Crystal; Symmetry; Case; Theory; Remark; Result; measured
Cu2SiTe3; Cm; -; DFT (r2SCAN); -; density of states N(E) averaged over approximately E_F ± 0.4 eV 0.315 states/eV per atom; -
Ba₂Bi₂O₇; C2/m; under biaxial strain of -3.6% in the (010) plane, other dimensions fixed; DFT (r2SCAN); -; computed smallest direct gap 1.867 eV; -
Mn₆CN₂; P3̄1m; -; PBEsol+DMFT; -; "largest long-lived d-shell local moment in the paramagnetic state 1.570 μB; largest instantaneous d-electron local moment 2.481 μB; m*/m_band 3.521"; -
antiperovskite Sr₃GeO; Pnma; +2.4% [010] uniaxial strain; DFT (PBEsol); -; computed VBM–CBM gap 0.20 eV; -
MoNiAg₂Al₆; Amm2; under uniaxial strain of -3% in the [100] direction, other dimensions fixed; hybrid DFT (HSE06); -; "density of states N(E) averaged over approximately E_F ± 0.2 eV 0.206 states/eV per atom; strain-induced change in total energy 9.427 meV/atom; uniaxial stress σ (positive in tension) -6.801 GPa"; -
BaCdPt; P4/nmm; -; DFT (PBEsol); -; "Hill shear modulus 18.70 GPa; Young's modulus E in the Hill approximation 49.90 GPa; elastic stiffness constant C11 73.64 GPa; elastic stiffness constant C12 30.94 GPa; elastic stiffness constant C13 43.61 GPa; elastic stiffness constant C33 69.56 GPa"; -
RbBaP; F4̄3m; -; RS-DDH; -; computed VBM–CBM gap 1.77 eV; -
KNiO₆I; P312; +2.4% [0001] uniaxial strain; vdW-DF-C09; -; computed smallest direct gap 1.213 eV; -
Co₂Al₂Pb; P3̄m1; -; LAK; -; computed VBM–CBM gap 0.00 eV; -
In₄SSeTe₄; Cm; -; rVV10; -; average volume per atom 30.2 Å^3/atom; -
Nb₁₂O₂₉; C2/m; -0.8% (100) biaxial strain; DFT (PBEsol); -; "density of states N(E) averaged over approximately E_F ± 0.4 eV 0.177 states/eV per atom; strain-induced change in total energy 1.582 meV/atom; mean biaxial stress (tension positive) -2.243 GPa"; -
Pb₃SnSeTe₂S; Pmm2; +1.6% (001) biaxial strain; DFT (PBEsol); -; "strain-induced change in total energy 4.099 meV/atom; mean biaxial stress (tension positive) 1.381 GPa"; -
MnFe2Pt; I-4m2; on the lattice of MoFe2Pt; PBEsol+DMFT; -; computed VBM–CBM gap 0.00 eV; -
In₃BN₂As₂; Pmm2; -; PET-MAD-S 1.6 (machine-learned potential); -; frequency of the lowest Γ-point optical mode (negative values denote imaginary frequencies) -66.25 cm⁻¹; -
Ge₆SnSi₃C₆; Pm; +2% (001) biaxial strain; r2SCAN0; -; computed smallest direct gap 1.499 eV; -
VTi₅C₆; C2/m; -; PET-MAD-S 1.6 (machine-learned potential); -; "Hill shear modulus 172.3 GPa; Young's modulus E in the Hill approximation 419.3 GPa; Hill-averaged Poisson ratio 0.217; longitudinal sound speed in the polycrystalline material 9.765 km s⁻¹; speed of sound (shear waves, polycrystal) 5.872 km s⁻¹; Debye temperature derived from elastic moduli 896.4 K"; -
Ce₂Ag₂O₂TeS; Imma; -; HSEsol; -; net spin moment 0.25 Bohr magnetons per atom; -
Ta₄Mo₃Ir; Pmmm; +0.8% (001) biaxial strain; DFT (r2SCAN); -; computed VBM–CBM gap 0.00 eV; -
Fe2NiPb; P4/mmm; -; DFT (PBEsol); without LO-TO splitting; highest Γ-point phonon frequency 236 cm⁻¹; -
AgFeSnSe₄; Imma; -; PET-OMat-S (machine-learned potential); -; average volume per atom 23.0 Å^3/atom; -
SnSi4O9; C2; at 4.5 GPa; GW (G0W0 from r2SCAN); -; computed smallest direct gap 5.420 eV; -
LuAgSSe; C2/m; -; TM; -; computed smallest direct gap 1.933 eV; -
HgMnSeTe; P3m1; -; SevenNet-0 (machine-learned potential); -; frequency of the lowest Γ-point optical mode (negative values denote imaginary frequencies) 17.15 cm⁻¹; -
NiAu2; I4/mmm; -; WC; -; density of states N(E) averaged over approximately E_F ± 0.4 eV 1.241 states/eV per atom; -
Zn₅S₂Se₂Te; R3m; -; DFT (r2SCAN); -; average volume per atom 18.7 Å^3/atom; -
WMoTe₄; Amm2; -; r2SCAN+rVV10; -; average volume per atom 26.4 Å^3/atom; -
HfTi2VN4; Cm; -; hybrid DFT (HSE06); -; "density of states N(E) averaged over approximately E_F ± 0.4 eV 0.280 states/eV per atom; maximum site-projected spin moment 1.630 μB"; -
CaTiPb₂O₆; P4mm; +1.5% (001) biaxial strain; DFT (PBEsol); -; average volume per atom 13.8 Å^3/atom; -
CaMn₂O₃; Cmmm; -; r2SCAN+rVV10; -; net spin moment 1.27 Bohr magnetons per atom; -
Kr; Fm3̄m; under 4 GPa; HSE06+BSE; -; "binding energy E_bind of the lowest momentum-direct exciton 0.971 eV; E_X (lowest bright state) 8.052 eV; refractive index at 589 nm including excitonic effects 1.687"; Kr (solid, Fm-3m) at ambient pressure: exciton binding energy 1.5 eV (Frenkel exciton, gap minus lowest exciton energy), refractive index 1.346 (at 546.1 nm, solid at the triple point)
TiCo₃; I4/mmm; -; CHGNet 0.3.0 (machine-learned potential); -; average volume per atom 11.6 Å^3/atom; TiCo3 (Pm-3m): volume 11.80 Å³/atom (diffraction)
R-Nb2O5; C2/m; -; DFT (r2SCAN); -; computed VBM–CBM gap 2.68 eV; Nb2O5 (phase not stated): band gap 3.4 eV (approximate)